Simulation summary

We ran r²SCAN+rVV10 on nickel monosilicide [No. 59] and found that its volume is 11.2 Å³/atom. Experiment gives NiSi (Pnma) a volume of 12.09 Å³/atom (diffraction).